Calculated properties

KI (Fm-3m) by r²SCAN → cell volume per atom 44.6 Å³/atom [lab value: volume 44.09 Å³/atom (diffraction)]
Bi1 Cu4 Li1 O4 (C2, monoclinic), -0.5% biaxial strain in the (001) plane by GGA-PBEsol → cell volume per atom 13.1 Å³/atom